First-principles data

When Ca$_7$Cu$_8$ZnO$_{16}$ (P$\bar{4}$m2, #115) is calculated with DFT-HSE06, the cell volume per atom is 11.7 Å^3/atom.
When Nb4O9(O2) (P1) is calculated with DFT-r2SCAN, the cell volume per atom is 11.4 Å^3/atom.
We ran DFT-r2SCAN on Ru$_3$PtAl$_4$ (Pmmm, #47) and found that its cell volume per atom is 13.4 Å^3/atom.
We ran DFT-r2SCAN on Li$_2$Mg$_3$Hg$_3$SiS$_9$ (Cm, #8) and found that its cell volume per atom is 22.7 Å^3/atom.
We ran DFT-r2SCAN on SiC (Pnma, #62) and found that its cell volume per atom is 10.5 Å^3/atom. Measurements on SiC (R3m) find a volume of 10.33 Å³/atom (diffraction).
When AgBr (Cmcm, #63) is calculated with rev-vdW-DF2, the cell volume per atom is 22.8 Å^3/atom. In the lab, AgBr (Fm-3m) shows a volume of 24.07 Å³/atom (diffraction).
When Cs$_2$NiPt$_3$Ge$_4$ (C222, #21) is calculated with DFT-PBEsol, the cell volume per atom is 23.6 Å^3/atom.
We ran DFT-PBEsol on Rb2MoO4 (Pnma) and found that its cell volume per atom is 20.4 Å^3/atom. Experimentally, Rb2MoO4 (C2/m) has a volume of 20.24 Å³/atom (diffraction).
When Mg$_8$Zn$_8$Sn$_8$Ge$_8$AsN$_{31}$ (P1, #1) is calculated with DFT-r2SCAN, the cell volume per atom is 12.9 Å^3/atom.
We ran DFT-r2SCAN on Ti$_2$Mo$_4$Ga (Pnma, #62) (NM calculation) and found that its cell volume per atom is 15.5 Å^3/atom.
We ran DFT-PBEsol on CsNi3Ge4 (R-3m) and found that its cell volume per atom is 19.3 Å^3/atom.
We ran DFT-r2SCAN on Al$_8$UW$_{11}$O$_{48}$ (P2, #3) and found that its cell volume per atom is 15.4 Å^3/atom.
We ran DFT (LDA) on TaPd$_3$ (P6$_3$/mmc, #194) and found that its cell volume per atom is 14.6 Å^3/atom. Measurements on TaPd3 (I4/mmm) find a volume of 15.01 Å³/atom (diffraction).
We ran DFT-r2SCAN on ordered ZnSn$_{0.5}$Si$_{0.5}$N$_2$ (Pmn2$_1$, #31) and found that its cell volume per atom is 11.7 Å^3/atom.
We ran DFT-r2SCAN on NbVB$_2$ (Cmcm, #63) and found that its cell volume per atom is 10.2 Å^3/atom.
We ran r2SCAN+D4 on Y$_2$O$_2$(CO$_3$) (C2/c, #15) and found that its cell volume per atom is 12.1 Å^3/atom.
We ran DFT-r2SCAN on Hf$_3$WC$_4$ (R$\bar{3}$m, #166) and found that its cell volume per atom is 11.9 Å^3/atom.
We ran HSE06+D3 on Sb2Se3 (R-3m) and found that its cell volume per atom is 25.4 Å^3/atom. Experimentally, Sb2Se3 (Pnma) has a volume of 27.09 Å³/atom (diffraction).
When MgMo$_3$B$_8$ (Fmmm, #69) is calculated with DFT-r2SCAN, the cell volume per atom is 8.7 Å^3/atom.
When Nb$_2$TeSe$_3$I$_4$ (Pc, #7) is calculated with r2SCAN+rVV10, the cell volume per atom is 35.4 Å^3/atom.
When PaNb$_7$B$_8$O$_{32}$ (I$\bar{4}$2m, #121) is calculated with r2SCANh, the cell volume per atom is 9.1 Å^3/atom.
We ran DFT-r2SCAN on HfPd5Tl2 (I4/mmm) and found that its cell volume per atom is 19.4 Å^3/atom.
We ran DFT-r2SCAN on Y$_2$Ir (Pnnm, #58) and found that its cell volume per atom is 28.7 Å^3/atom.
We ran r2SCANh on Ca16La7ZnSb8O48 (P1) and found that its cell volume per atom is 13.8 Å^3/atom.